Simulation summary

Compound, Symmetry, System, Method, Remark, Result, experiment
orthorhombic ordered Mg0.5Zn0.5O, "Pmc21, orthorhombic", -1.6% uniaxial deformation along [100], DFT-PBEsol, -, longest center-to-vertex distance in the O coordination polyhedron 1.985 Å; avg. transverse strain εT 0.581 %, -
trigonal ordered In0.5Ga0.5As, "P3m1, trigonal", -, DFT (r2SCAN), -, V/N 25.6 Å3/atom, -
tetragonal NaPdPSe4, "I4/mcm, tetragonal", -, PET-OMAD-S (machine-learned potential), -, elastic stiffness constant C44 5.39 GPa, -
trigonal Co2Cu, "P-3m1, trigonal", +1% isotropic strain within the (0001) plane, DFT-PBEsol, -, computed band gap 0.00 eV, -
trigonal ordered Mg0.5Zn0.5Se, "P3m1, trigonal", +1.6% isotropic strain within the (0001) plane, DFT-PBE, -, V/N 25.8 Å3/atom, -
tetragonal ZrO2, "P42/nmc, tetragonal", -, optB88-vdW, without LO-TO splitting, highest-frequency Γ mode without LO–TO splitting 632 cm⁻¹, "highest zone-centre phonon 648 cm⁻¹ (tetragonal, powder, Raman spectroscopy)"
CdZn7S6Te2, P3m1, +1% biaxial strain in the (11-20) plane, PET-OMAD-S (machine-learned potential), -, E(ε) − E(0) 1.546 meV per atom; mean in-plane stress σ∥ (positive = tensile) 1.118 GPa, -
tetragonal ordered Hf0.25Ti0.75, "P4/mmm, tetragonal", -, BLYP, -, V/N 19.2 Å3/atom, -
CuInGeSe4, I-4, +2% biaxial strain in the (001) plane, DFT (r2SCAN), -, V/N 26.1 Å3/atom, -
orthorhombic MgZn2O3, "Imm2, orthorhombic", -, DFT (r2SCAN), -, unit cell dimension a 3.235 Å; unit-cell edge length b 9.670 Å; unit-cell edge length c 4.539 Å; mass density 4.750 g/cm3; mean nearest-neighbour distance 1.966 Å; minimum distance from O to its nearest neighbors 1.957 Å, -
monoclinic Fe3CoB4, "Pm, monoclinic", -3.6% uniaxial deformation along [010], PW91, -, mean density of states in a window of roughly ±0.2 eV centred on EF 0.632 states/eV per atom; degree of spin polarisation around EF -68.67 %; maximum site-projected spin moment 1.318 μB, -
antifluorite Na2Te, -, +0.8% uniaxial deformation along [111], PBE+D3(BJ), -, E(ε) − E(0) 0.236 meV per atom; σ_uniaxial (tensile > 0) 0.302 GPa, -
Ti2CoSi, F-43m, -1% biaxial strain in the (001) plane, DFT-PBE, -, mass density 5.613 g/cm3; mean nearest-neighbour distance 2.599 Å; minimum distance from Co to its nearest neighbors 2.599 Å; longest center-to-vertex distance in the Co coordination polyhedron 2.599 Å; perpendicular strain ε⊥ along the (001) normal 1.080 %, -
Ti2W2AlC3, P3m1, -2% uniaxial strain along [0001], DFT (r2SCAN), -, avg. transverse strain εT 0.461 %, -
orthorhombic Ti2TaMoSi4, "Pmm2, orthorhombic", -, SevenNet-l3i5 (machine-learned potential), -, modulus of rigidity (Hill average) 53.67 GPa; polycrystalline Young's modulus (Hill) 142.8 GPa, -
hexagonal CdS, "P63/mmc, hexagonal", +2% uniaxial deformation along [11-20], MACE-MPA-0+D3(BJ) (machine-learned potential), -, E(ε) − E(0) 1.547 meV per atom; σ_uniaxial (tensile > 0) 1.199 GPa, -
η2-AlCu, -, -, EAM (force field), -, V/N 13.4 Å3/atom, volume 14.03 Å³/atom (diffraction)
cubic PbSiO3, "Pm-3m, cubic", -1.6% isotropic strain within the (111) plane, DFT-PBE, -, orientationally averaged effective hole mass (harmonic average) 0.481 m₀; E(ε) − E(0) 9.466 meV per atom; mean in-plane stress σ∥ (positive = tensile) -8.842 GPa, -
trigonal ordered Cd0.5Zn0.5S, "P3m1, trigonal", +1% uniaxial deformation along [0001], DFT-PBEsol, -, computed direct band gap 1.266 eV, -
cubic Ni4TiSiO8, "F-43m, cubic", +1.6% uniaxial deformation along [001], DFT-PBE, -, computed band gap 0.82 eV, -
AuMg4As3, P-6m2, -, revPBE, -, V/N 23.2 Å3/atom, -
rhombohedral ordered Cd0.625Zn0.375S0.125Se0.875, "R3m, rhombohedral", -3.6% isotropic strain within the (0001) plane, DFT-PBEsol, -, E(ε) − E(0) 21.36 meV per atom; mean in-plane stress σ∥ (positive = tensile) -3.686 GPa, -
Si3C2Ge, P3m1, at 6 GPa, DFT-PBE, -, mean density of states in a window of roughly ±0.4 eV centred on EF 0.176 states/eV per atom, -
B3P2As, I-4m2, -, DFT-PBEsol, -, me* 0.32 m₀, -